First-principles data

Crystal; Space group; System; experimental value; Functional; Calculated smallest direct gap [eV]
Cs2Pb2Cl3Br3; Cm; +1.6% biaxial strain in the (100) plane; unstrained CsPbBr1.5Cl1.5 (alloy, Pnma): band gap 2.72 eV; DFT (LDA); 1.658